First-principles data

With r²SCAN, we obtain for the (053) surface of W4TaC5 (Amm2, no. 38) an E_surf of 3.7 J/m2. With r²SCAN, we obtain for RuCrNdSrO6 (P2_1, no. 4) a formation energy of -2.6 eV atom⁻¹. With r²SCAN, we obtain for OsAlO4 (I4_1md, no. 109) a formation energy of -2.0 eV atom⁻¹. Calculations on V11MnN6H2 (Imm2, no. 44) with r²SCAN yield a formation energy of -0.9 eV atom⁻¹. With r²SCAN+DMFT at 600 K with a fixed double counting, paramagnetic, we obtain for B2 CoFe (double counting: fixed, bands: r2scan, kelvin: 600) a paramagnetic DMFT band gap of 0.0 eV, a maximum single-axis long-lived local moment of the paramagnetic phase from DMFT of 2.37 μB and a largest instantaneous local magnetic moment along one axis from DMFT of 2.65 μB. In experiments on CoFe (phase not stated), the band gap is 0 eV (metallic, no gap). With r²SCAN, we obtain for Zr2SbAsTe2 (Pmmn, no. 59) a magnetic moment per atom of 0.0 Bohr magnetons per atom. With r²SCAN, we obtain for Ti3Cu4O8 (P2/m, no. 10) a mean discharge potential against lithium with a lower cut-off of 0.05 V of 0.97 V, a gravimetric Li capacity (0.05 V lower cut-off) of 816 mAh/g and a volume change on Li uptake down to 0.05 V of 61 %. With HSE06, we obtain for zinc oxide (P6_3/mmc, no. 194) a calculated min. direct gap of 2.60 eV. Experiment gives ZnO (P63mc) a band gap of 3.4 eV.